Calculated properties

According to WC, N2SSeSn [I-4m2] (-1% uniaxial deformation along [110]) has a V/N of 16 A^3/atom.
According to DFT (PBE), Nb2Se5 [I4/mmm] (external pressure of 4 GPa) has a lattice parameter a of 6.867 Å, a c-axis lattice parameter of 10.55 Å, a density of 3.876 g/cm³, an average nearest-neighbor distance of 2.395 Å, a shortest center-to-vertex distance in the Se coordination polyhedron of 2.324 Å and a maximum first-shell Se–neighbour separation r_max of 2.448 Å.
At the DFT (PBEsol) level, ordered SnS1.75Se0.25 [P3m1] shows a calculated smallest direct gap of 1.000 eV.
At the GW (G0W0 from PBE) level, Cl4K2Pd [P4/mmm] shows a calculated E_gap of 3.9 eV. In experiments on it, the optical gap is 1.83 eV (single crystal, 8 K, optical absorption).